Calculated properties

compound	symmetry	case	functional	remark	result	observed
FrKF2	R-3m	-3.6% biaxial strain in the (0001) plane, other dimensions held	CAM-B3LYP	-	calculated band gap 10.3 eV	-
BaCa2S3	P-3m1, No. 164	-	PBEsol	-	Debye temperature from elastic constants 354.6 K	-
Ga4N2PAs	P3m1, No. 156	-	PET-OMat-S (machine-learned potential)	-	wavenumber of the lowest-lying optical phonon at the Brillouin zone centre (negative if imaginary) 55.71 1/cm	-
perovskite LaLuO3	-	(001) in-plane biaxial strain of -1%	ωB97X	-	calculated min. direct gap 11.42 eV	LaLuO3 (Pnma): optical gap = 5.6 eV (at an unstated temperature, on a single crystal)
Hf2P2Se	P-3m1, No. 164	-	TASK	-	hole conductivity effective mass (directional harmonic mean) 0.228 mₑ	-
Fr6H2BrCl3	Cm, No. 8	(100) in-plane biaxial strain of +3%	r2SCAN+SOC	-	strain energy Es 2.909 meV atom⁻¹; mean biaxial stress (tension positive) 0.351 GPa	-
MgMnPt2	Pmmm, No. 47	uniaxial ε_[110] = +2.25%, ε⊥ = 0	r2SCAN	-	mean distance to the closest neighbouring atom 2.739 Å; shortest Mg–neighbor distance in the first coordination shell 2.739 Å; longest Mg–neighbour distance in the first coordination sphere 3.003 Å	-
MnPdO4	P-1, No. 2	-	vdW-DF-cx	-	net magnetization 0.0 Bohr magnetons per atom	-
BeTlAlSe4	I-4, No. 82	-	PBEsol	-	wavenumber of the lowest-lying optical phonon at the Brillouin zone centre (negative if imaginary) 62.11 1/cm	-
Ca2SnO4	Pbam, No. 55	at p = 3 GPa	r2SCAN	-	static dielectric constant 11	-
Cr2Mn3Al	P4/mmm, No. 123	(001) in-plane biaxial strain of +1.5%	MACE-MPA-0 (machine-learned potential)	-	strain energy Es 4.979 meV atom⁻¹; mean biaxial stress (tension positive) 4.444 GPa	-
Cu3Ni2	C2/m, No. 12	-	HSE06	-	wavenumber of the lowest-lying optical phonon at the Brillouin zone centre (negative if imaginary) 80.45 1/cm	-
SnCl2	C2/m	-1.2% biaxial strain in the (100) plane	rVV10	without LO-TO splitting	highest optical phonon frequency at Γ 226 1/cm	-
BaCuSn	P-6m2	-	PBEsol	-	product of resistivity and electron mean free path, averaged over directions 17.45 10⁻¹⁶ Ω m²; in-plane ρ0 × λ (⊥ c) 12.80 10⁻¹⁶ Ω m²; ρλ product along [001] 64.04 10⁻¹⁶ Ω m²; ν (Hill average) 0.350; polycrystalline P-wave velocity 3.262 km s⁻¹; isotropic aggregate VS 1.568 km s⁻¹	-
Tl2SiCl6	Fm-3m	-	HSE06	-	atomic volume 27 Å^3/atom	-
B19 MoPt	-	(010) in-plane biaxial strain of -2.4%	PBEsol	-	atomic volume 14 Å^3/atom	-
Sn2PtS3Se3	P3m1, No. 156	at p = 2 GPa	HSE06+D3(BJ)	-	calculated band gap 0.6 eV	-
ordered In0.75Ga0.25P	Pm, No. 6	-	r2SCAN	-	calculated band gap 1.1 eV	In0.75Ga0.25P (P63mc): band gap = 1.6 eV (nanostructure, 10 K, photoluminescence assigned to band-to-band emission)
BaZn2MgSi2O8	P-3, No. 147	-	r2SCAN	-	atomic volume 12 Å^3/atom	-
VPt	Cmmm, No. 65	-	WC	-	density of states within about 0.2 eV of the Fermi energy 0.980 states/eV per atom; average Fermi velocity 2.747 10⁵ m/s	-
fcc ErH2	-	(110) in-plane biaxial strain of +2%	r2SCAN	-	atomic volume 12 Å^3/atom	unstrained ErH2 (Fm-3m): volume = 11.20 Å³/atom (diffraction)
ordered Hg0.5Zn0.5Se	P3m1, No. 156	-	HSE06	-	calculated band gap 0.6 eV	-
VZnGa2	P4/mmm, No. 123	-	PBEsol	without LO-TO splitting	highest optical phonon frequency at Γ 260 1/cm	-
TiPt2O6	P-31m	-	PBEsol	-	effective mass of electrons 0.62 mₑ	-